Calculated properties

* Ta2O5 (space group Cmmm), -0.5% biaxial strain in the (001) plane: rev-vdW-DF2 average volume per atom 13.6 Å3/atom; vs experiment: unstrained Ta2O5 (Pmmm): volume 12.73 Å³/atom (diffraction)
* rhombohedral CuAlAsCl (space group R3m): PBE+D3(BJ) average volume per atom 17.3 Å3/atom
* cubic AlAg3 (space group Pm-3m): EAM (force field) average volume per atom 16.9 Å3/atom
* tetragonal Co4FePt3 (space group I4/mmm), ε_biax = +1% in the (001) plane: PET-OMat-S (machine-learned potential) average volume per atom 13.1 Å3/atom
* orthorhombic Cs2Au2I3Cl3 (space group Fmm2), -1.2% [001] uniaxial strain: PET-OMAD-S+D3(BJ) (machine-learned potential) average volume per atom 32.0 Å3/atom
* orthorhombic MgGaAlO4 (space group Imma), ε_biax = +3% in the (001) plane: PET-OMAD-S (machine-learned potential) average volume per atom 10.2 Å3/atom
* orthorhombic LuYZrTa (space group Pmm2), at p = 8 GPa: DFT (PBEsol) average volume per atom 21.6 Å3/atom
* monoclinic GeCPb6 (space group Cm): DFT (r2SCAN) average volume per atom 29.2 Å3/atom
* monoclinic GeSi5 (space group C2/m), -0.5% [001] uniaxial strain: DFT (PBE) average volume per atom 20.8 Å3/atom
* rutile SnO2 (space group P42/mnm), -2% biaxial strain in the (001) plane: DFT (PBE) average volume per atom 12.3 Å3/atom; vs experiment: unstrained SnO2 (P42/mnm): volume 11.91 Å³/atom (diffraction)
* MnP-type NiGe: PET-MAD-S 1.6 (machine-learned potential) average volume per atom 13.3 Å3/atom; vs experiment: volume 13.40 Å³/atom (diffraction)
* rhombohedral W4Cr (space group R-3m), ε_biax = -2% in the (11-20) plane: DFT (r2SCAN) average volume per atom 14.6 Å3/atom